Computed values

crystal & symmetry & functional & cell volume per atom [Å^3/atom] & measured \\
\hline
rhombohedral AlNdO$_3$ & - & r2SCAN+rVV10 & 10.5 & volume = 10.69 Å³/atom (diffraction) \\
In$_2$LuS$_4$ & No. 74 & r2SCAN+rVV10 & 24.2 & - \\
BePt$_2$S$_3$ & No. 119 & DFT-r2SCAN & 17.3 & - \\
Re2OsIr & P-6m2 & DFT-r2SCAN & 14.3 & - \\
B$_4$F$_4$H$_{16}$P$_4$ & No. 8 & r2SCAN+rVV10 & 10.4 & - \\
B$_8$MoWY$_2$ & No. 26 & DFT-r2SCAN & 10.6 & - \\
PbSe$_2$Sn & No. 14 & r2SCAN+rVV10 & 28.0 & - \\
Mg$_2$O$_8$Ti$_3$ & No. 186 & r2SCANh & 10.8 & - \\
ScSe$_2$Te$_2$Y & No. 14 & DFT-r2SCAN & 28.0 & - \\
Cr4TiMoN6 & Pmmn & DFT-r2SCAN & 9.2 & - \\
GeHfNbO$_{16}$YZr$_4$ & No. 111 & DFT-r2SCAN & 11.3 & - \\
RhTeI & R3m & HSE06+D3 & 25.8 & - \\